| Crystal | Space group | Method | Result | observed |
|---|---|---|---|---|
| YTiO3 | Cc | HSE06 | ion-clamped dielectric constant 5.10; refr. index 2.26; birefringence magnitude 0.237; below-gap reflectance 0.149; electronic polarizability 8.79 Å³ per formula unit | YTiO3 (Pnma): electronic permittivity 3.5 (along c, 25 K, far-infrared ellipsometry) |
| inverse spinel Ga2MgO4 | Imma | HSE06 | ion-clamped dielectric constant 3.44; refr. index 1.85; birefringence magnitude 0.003; below-gap reflectance 0.090; electronic polarizability 7.57 Å³ per formula unit | Ga2MgO4 (spinel, Fd-3m): refractive index 1.88 (single crystal, at 600 nm, ellipsometry) |
| BiO4Y | P21/c | HSE06 | ion-clamped dielectric constant 4.85; refr. index 2.20; birefringence magnitude 0.109; below-gap reflectance 0.141; electronic polarizability 10.8 Å³ per formula unit | - |
| LiSr3SbO6 | R-3c | r²SCAN | ion-clamped dielectric constant 3.41; lattice contribution to the permittivity ε_latt 10.7; refr. index 1.85; birefringence magnitude 0.021; below-gap reflectance 0.089; electronic polarizability 16.5 Å³ per formula unit | - |
| GaS2 | P-1 | r2SCAN and r2SCAN+rVV10 | ion-clamped dielectric constant 5.37; lattice contribution to the permittivity ε_latt 3.19; refr. index 2.32; birefringence magnitude 0.367; below-gap reflectance 0.158; electronic polarizability 9.43 Å³ per formula unit | - |
| KMnSb | P4/nmm | HSE06 | ion-clamped dielectric constant 7.14; refr. index 2.67; birefringence magnitude 0.468; below-gap reflectance 0.207; electronic polarizability 13.9 Å³ per formula unit | - |
| O8S2SnZn | R-3 | HSE06 | ion-clamped dielectric constant 3.34; refr. index 1.83; birefringence magnitude 0.065; below-gap reflectance 0.086; electronic polarizability 14.8 Å³ per formula unit | - |
| CrO9V3 | C2/c | HSE06 | ion-clamped dielectric constant 4.04; refr. index 2.01; birefringence magnitude 0.032; below-gap reflectance 0.113; electronic polarizability 23.4 Å³ per formula unit | - |
| Se5Sr6Te | C2/m | r2SCAN and r2SCAN+rVV10 | ion-clamped dielectric constant 4.85; lattice contribution to the permittivity ε_latt 5.56; refr. index 2.20; birefringence magnitude 0.001; below-gap reflectance 0.141; electronic polarizability 50.7 Å³ per formula unit | - |
| BeCrDy3S7 | P63 | r2SCAN and HSE06 | ion-clamped dielectric constant 6.68; lattice contribution to the permittivity ε_latt 8.20; refr. index 2.59; birefringence magnitude 0.090; below-gap reflectance 0.195; electronic polarizability 37.1 Å³ per formula unit | - |
| Al2S3SeZn | P1 | HSE06 | ion-clamped dielectric constant 4.85; refr. index 2.20; birefringence magnitude 0.016; below-gap reflectance 0.141; electronic polarizability 20.4 Å³ per formula unit | - |
| Al2O3 | C2/m | HSE06 | ion-clamped dielectric constant 2.95; refr. index 1.72; birefringence magnitude 0.010; below-gap reflectance 0.070; electronic polarizability 4.32 Å³ per formula unit | Al2O3 (corundum, R-3c): size of the birefringence 0.008 (single crystal, visible); Al2O3 (sapphire, R-3c): electronic permittivity 3.071 (single crystal, extrapolated from visible refractive index, refractive index dispersion), refractive index 1.762 (mean index) |